Computed values

GGA-PBE run on Fe7Co (P2/m) finished: magnetization M = 2.30 μB/atom
GGA-PBEsol run on anatase-type tin(IV) oxide finished: directional harmonic mean hole mass ⟨1/mh*⟩⁻¹ = 3.342 m0
GFN1-xTB (tight binding) run on InGa2PAs2 (P3m1), uniaxial strain ∥ [11-20]: +3%, transverse dimensions constant (remark: without LO-TO splitting) finished: highest optical phonon frequency at Γ = 322 cm⁻¹
PET-OMat-S (machine-learned potential) run on Ge5Si2C3 (R3m) finished: elastic modulus C44 = 53.33 GPa
GGA-PBE run on MnCdTe2 (P-3m1) (remark: doubtful) finished: near-EF spin polarization = 9.16 %
GGA-PBEsol run on MnVAsSb (P3m1) finished: average DOS within approximately ±0.2 eV of the Fermi level = 0.745 states/eV per atom, ⟨vF⟩ = 2.141 10⁵ m/s, near-EF spin polarization = -12.82 %, maximum local spin moment = 2.744 Bohr magnetons
rigid-ion Morse (force field) run on Al2ZrO5 (Cmcm), +1% (001) biaxial strain finished: atomic volume = 11.3 Å³ per atom
PET-MAD-S 1.6 (machine-learned potential) run on RbHgH3 (Pm-3m) finished: heat of formation = 0.04 eV atom⁻¹
SevenNet-l3i5 (machine-learned potential) run on Sr2PtTeO6 (I4/m), +0.75% biaxial strain in the (100) plane finished: atomic volume = 14.0 Å³ per atom
PET-OMat-S (machine-learned potential) run on CrMn2 (Fmmm) finished: atomic volume = 11.2 Å³ per atom
GGA-PBEsol run on Ge4TeSe3 (R3m), at 4 GPa (remark: without LO-TO splitting) finished: highest optical phonon frequency at Γ = 165 cm⁻¹
rSCAN run on TaVO5 (Pm), cell parameters taken from TaNbO5 finished: calculated lowest direct bandgap = 1.137 eV
LDA run on Ca2TaSnO6 (P4/mmm) finished: atomic volume = 12.6 Å³ per atom
PBE+D3(BJ) run on Bi2Sc2Se3Te3 (Cm) finished: lattice parameter along the a axis = 14.29 Å, b-axis length = 3.892 Å, c-axis length = 10.27 Å, volumetric mass density = 6.563 g/cm³, average nearest-neighbour interatomic distance = 2.801 Å, lattice angle β of the conventional cell = 92.33 degrees
GGA-PBE run on Na4IrO4 (I4/m) finished: heat of formation = -1.28 eV atom⁻¹
PET-OMAD-S (machine-learned potential) run on cadmium selenite (Pnma), +1.6% (010) biaxial strain finished: atomic volume = 13.6 Å³ per atom; vs experiment: unstrained CdSeO3 (Pnma): volume = 13.43 Å³/atom (298 K, diffraction)
GFN1-xTB (tight binding) run on Al6P2As3Sb (Cm), +1.6% uniaxial strain along [001] (remark: without LO-TO splitting) finished: highest optical phonon frequency at Γ = 400 cm⁻¹
PBE0@PBE run on Mg2ZnO3 (P-3m1) finished: calculated band gap = 4.75 eV
TPSS run on W2MoS9 (Cmmm) finished: calculated band gap = 0.00 eV
r2SCAN+D4+SOC run on AgGaSSe (P-6m2) finished: average DOS within approximately ±0.2 eV of the Fermi level = 0.398 states/eV per atom
GGA-PBEsol run on Na3MnCPO7 (P2_1/m), +1% strain applied along the [001] axis (remark: doubtful) finished: directional harmonic mean hole mass ⟨1/mh*⟩⁻¹ = 1.970 m0
r²SCAN run on tetragonal barium lead oxide (I4/mcm) finished: heat of formation = -1.95 eV atom⁻¹
rigid-ion Morse (force field) run on Sn2GeSiO8 (P2/m), +1.5% (001) biaxial strain finished: atomic volume = 10.5 Å³ per atom
GGA-PBE run on K2TaNbO6 (P4mm), -1.5% strain applied along the [100] axis (remark: doubtful) finished: conduction-band effective mass = 0.42 m0